Simulation summary

Within r²SCAN, hexagonal SbZn$_{7}$ in P$\bar{6}$m2 is found to have an atomic volume of 17.0 Å³/atom.
Li2LaAlO4 in I-42m (+1.6% biaxial strain in the (110) plane) was studied in r²SCAN, where its atomic volume equals 11.4 Å³/atom.
Within PET-OMat-S (machine-learned potential), monoclinic Ba$_{2}$BiO$_{6}$Sb (uniaxially strained by +2% along [100]) is found to have an atomic volume of 16.4 Å³/atom. In the lab, unstrained Ba2BiO6Sb (C2/m) shows a volume of 15.54 Å³/atom (diffraction).
CoSn2 in I4/mcm was studied in SG4, where its atomic volume equals 17.7 Å³/atom. In the lab, it shows a volume of 18.42 Å³/atom (diffraction).
Rh2CuIn3 in Cmmm was studied in HSE, where its atomic volume equals 16.6 Å³/atom.
Within r²SCAN, Ta6O in C2/m is found to have an atomic volume of 16.3 Å³/atom.
monoclinic Bi$_{3}$ScSe$_{4}$Te$_{2}$ in Cm was studied in PET-OMAD-S+D3(BJ) (machine-learned potential), where its atomic volume equals 27.1 Å³/atom.
tetragonal Ge$_{2}$VW$_{3}$ in P4/mmm was studied in r²SCAN, where its atomic volume equals 14.9 Å³/atom.
Within r2SCAN+D4, tetragonal CuLa$_{2}$LiO$_{2}$Te$_{2}$ in P$\bar{4}$m2 is found to have an atomic volume of 20.6 Å³/atom.
cubic AgNi$_{2}$Sb in Fm$\bar{3}$m was studied in r²SCAN, where its atomic volume equals 14.5 Å³/atom.
Within r2SCAN+D3(BJ)+SOC, orthorhombic Al$_{7}$Ir in Cmmm is found to have an atomic volume of 14.8 Å³/atom.
Within GGA-PBEsol, triclinic CuF$_{6}$Ge in P$\bar{1}$ is found to have an atomic volume of 12.0 Å³/atom.
CsAg in Pm-3m was studied in PET-MAD-S 1.6 (machine-learned potential), where its atomic volume equals 42.9 Å³/atom.
orthorhombic CN$_{3}$Ti$_{2}$W$_{2}$ in Pmm2 was studied in HSE, where its atomic volume equals 10.0 Å³/atom.
tetragonal iron orthotantalate (FeTaO$_{4}$) in I$\bar{4}$m2 (-2.4% biaxial strain parallel to (001)) was studied in PET-OMat-S (machine-learned potential), where its atomic volume equals 12.7 Å³/atom.
Within GGA-PBEsol, tetragonal ordered Cd$_{0.75}$Zn$_{0.25}$Pt in I4/mmm is found to have an atomic volume of 16.0 Å³/atom.
Within GGA-PBEsol, orthorhombic B$_{4}$Co$_{2}$Mo in Immm is found to have an atomic volume of 8.0 Å³/atom. Experimentally, it has a volume of 8.34 Å³/atom (diffraction).
Within MACE-MPA-0 (machine-learned potential), PtCo2Al in I-4m2 is found to have an atomic volume of 12.8 Å³/atom.
orthorhombic BeTe$_{2}$Zn in Pmn2$_{1}$ was studied in vdW-DF2, where its atomic volume equals 27.9 Å³/atom.
Within LDA, trigonal BiLaO$_{6}$Zr in P312 is found to have an atomic volume of 14.7 Å³/atom.
SnWS2Se2 in Cm was studied in r2SCAN+rVV10, where its atomic volume equals 22.7 Å³/atom.
tetragonal AuTa$_{4}$ in I4/m was studied in HSE, where its atomic volume equals 17.9 Å³/atom.
Within r²SCAN, orthorhombic ordered W$_{0.5}$Mo$_{0.5}$ in Cmmm is found to have an atomic volume of 15.8 Å³/atom.
Within GGA-PBEsol, cubic ordered Ga$_{0.875}$Al$_{0.125}$ in Fm$\bar{3}$m is found to have an atomic volume of 17.5 Å³/atom.
half-Heusler GePtTi in F$\bar{4}$3m was studied in PET-OMat-S (machine-learned potential), where its atomic volume equals 17.9 Å³/atom.
Within r2SCAN+rVV10+SOC, Ba2LuPO6 in Fm-3m (+1.6% biaxial strain in the (001) plane) is found to have an atomic volume of 12.7 Å³/atom.
Within r2SCAN+D3(BJ), rhombohedral zinc monosulfide (ZnS) in R$\bar{3}$m is found to have an atomic volume of 20.0 Å³/atom. Experimentally, ZnS (16-layer polytype, P63mc) has a volume of 19.78 Å³/atom (diffraction).
Within r²SCAN, V2Al2Zn in P-1 is found to have an atomic volume of 14.2 Å³/atom.
Within PET-MAD-S 1.6 (machine-learned potential), tetragonal ordered Si$_{2.5}$Ge$_{0.5}$C$_{2}$ in I$\bar{4}$ is found to have an atomic volume of 12.0 Å³/atom.
Within r²SCAN, tetragonal ordered CdS$_{0.75}$Se$_{0.25}$ in I4/mmm is found to have an atomic volume of 21.0 Å³/atom.
Within HISS, tetragonal Cu$_{4}$Ti$_{3}$ in I4/mmm is found to have an atomic volume of 13.8 Å³/atom. Experiment gives it a volume of 13.86 Å³/atom (diffraction).
Within r²SCAN, tetragonal MoO$_{6}$Y$_{2}$ in I$\bar{4}$2m is found to have an atomic volume of 14.2 Å³/atom. Measurements on MoO6Y2 (C2/c) find a volume of 12.70 Å³/atom (diffraction).